{"formula": "tetragonal Al5As4Sb", "sg": "I-4m2", "xc": "PBEsol", "volume [Å³ per atom]": 24.1}
{"formula": "In2AlGaO6", "sg": "R3", "case": "-3% biaxial strain in the (0001) plane", "xc": "SevenNet-0 (machine-learned potential)", "volume [Å³ per atom]": 10.7}
{"formula": "trigonal Al3As2P", "sg": "P3m1", "xc": "PBE+D3", "volume [Å³ per atom]": 22.3}
{"formula": "cubic NiW2", "sg": "Fm-3m", "xc": "PBE", "volume [Å³ per atom]": 16.1}
{"formula": "rhombohedral Ga2PSb", "sg": "R3m", "xc": "PBE", "volume [Å³ per atom]": 25.3}
{"formula": "trigonal Tl2Ga2SSe3", "sg": "P3m1", "case": "at 0.5 GPa", "xc": "LDA", "volume [Å³ per atom]": 25.2}
{"formula": "R8 Si", "sg": "R-3", "case": "+0.5% uniaxial strain along [0001]", "observed": "unstrained Si (Fd-3m): volume 20.02 Å³/atom (diffraction)", "xc": "Stillinger-Weber (force field)", "volume [Å³ per atom]": 18.0}
{"formula": "α′-Ag3In", "sg": "Pm-3m", "case": "at 15 GPa", "observed": "Ag3In (Pm-3m) at ambient pressure: volume 17.79 Å³/atom (diffraction)", "xc": "PBEsol", "volume [Å³ per atom]": 15.9}
{"formula": "monoclinic SnSiO4", "sg": "P2", "case": "-1% biaxial strain in the (001) plane", "xc": "SevenNet-0 (machine-learned potential)", "volume [Å³ per atom]": 15.8}
{"formula": "orthorhombic TiSi", "sg": "Cmmm", "xc": "PET-OMat-S (machine-learned potential)", "volume [Å³ per atom]": 14.6}
{"formula": "alpha-Ta2C", "sg": "P-3m1", "case": "-2.4% biaxial strain in the (0001) plane", "observed": "unstrained Ta2C (P-3m1): volume 13.77 Å³/atom (293 K, diffraction)", "xc": "PET-MAD-S 1.6 (machine-learned potential)", "volume [Å³ per atom]": 13.4}
{"formula": "monoclinic NbWGeSi3", "sg": "Cm", "case": "at 4 GPa", "xc": "r2SCAN", "volume [Å³ per atom]": 14.1}
{"formula": "orthorhombic Si2N2O", "sg": "Imm2", "observed": "Si2N2O (Cmc21): volume 11.81 Å³/atom (diffraction)", "xc": "r2SCAN", "volume [Å³ per atom]": 12.0}
{"formula": "rhombohedral AlYSc2O6", "sg": "R32", "xc": "SevenNet-l3i5+D3(BJ) (machine-learned potential)", "volume [Å³ per atom]": 11.9}
{"formula": "hexagonal WMoS2Se2", "sg": "P-6m2", "case": "+0.75% uniaxial strain along [1-100]", "xc": "GFN1-xTB (tight binding)", "volume [Å³ per atom]": 18.3}
{"formula": "CdP2O6", "sg": "C2/c", "observed": "CdP2O6 (Pbca): volume 12.86 Å³/atom (diffraction)", "xc": "PBE", "volume [Å³ per atom]": 13.6}
{"formula": "monoclinic MgSe2O5", "sg": "C2/c", "xc": "PBEsol", "volume [Å³ per atom]": 13.2}
{"formula": "ZrTa3Si4", "sg": "Pm", "xc": "PET-OMat-S (machine-learned potential)", "volume [Å³ per atom]": 15.9}
{"formula": "ZnGeCSe", "sg": "I212121", "xc": "PBEsol", "volume [Å³ per atom]": 16.6}
{"formula": "Sc2GaN3", "sg": "C2/m", "xc": "PBE", "volume [Å³ per atom]": 11.0}
{"formula": "tetragonal rutile SnO2", "observed": "volume 11.92 Å³/atom (diffraction)", "xc": "PBEsol", "volume [Å³ per atom]": 12.1}
{"formula": "trigonal HfSSe", "sg": "P3m1", "case": "+4.5% uniaxial strain along [0001]", "xc": "optB88-vdW", "volume [Å³ per atom]": 25.0}
{"formula": "Cu2NI", "sg": "P-4m2", "xc": "SevenNet-l3i5 (machine-learned potential)", "remark": "doubtful: it relaxed to a cell whose proportions differ from the given one's by over 8%", "volume [Å³ per atom]": 18.0}
{"formula": "trigonal SnSi4C5", "sg": "P3m1", "case": "+1% biaxial strain in the (11-20) plane", "xc": "MACE-MPA-0+D3(BJ) (machine-learned potential)", "volume [Å³ per atom]": 11.6}
{"formula": "tetragonal CaMoS2Cl", "sg": "I-4m2", "case": "-1.5% uniaxial strain along [100]", "xc": "PET-OMAD-S (machine-learned potential)", "volume [Å³ per atom]": 23.2}
{"formula": "beta-Cu2HgI4", "sg": "I-42m", "case": "-2.4% uniaxial strain along [110]", "observed": "unstrained Cu2HgI4 (I-42m): volume 32.45 Å³/atom (diffraction)", "xc": "PET-MAD-S 1.6+D3(BJ) (machine-learned potential)", "volume [Å³ per atom]": 31.7}
{"formula": "Bi", "sg": "C2/m", "observed": "Bi (R-3m): volume 34.99 Å³/atom (4 K, diffraction)", "xc": "r2SCAN", "volume [Å³ per atom]": 33.9}
{"formula": "β-Ga2O3", "sg": "C2/m", "case": "+2.4% biaxial strain in the (001) plane", "observed": "unstrained Ga2O3 (C2/m): volume 10.44 Å³/atom (273 K, diffraction)", "xc": "GFN1-xTB (tight binding)", "volume [Å³ per atom]": 11.6}
{"formula": "Ti3C2 MXene", "sg": "P63/mmc", "xc": "r2SCAN", "volume [Å³ per atom]": 12.3}
{"formula": "monoclinic WMoSSe3", "sg": "Cm", "xc": "PBE+D3(BJ)", "volume [Å³ per atom]": 19.2}
{"formula": "LuGa2AlO6", "sg": "Cm", "case": "+3% biaxial strain in the (001) plane", "xc": "PET-OMAD-S (machine-learned potential)", "volume [Å³ per atom]": 11.9}
{"formula": "tetragonal AuBr", "sg": "P4_2/ncm", "case": "+0.8% biaxial strain in the (001) plane", "observed": "unstrained AuBr (P42/ncm): volume 28.02 Å³/atom (diffraction)", "xc": "rev-vdW-DF2", "volume [Å³ per atom]": 27.9}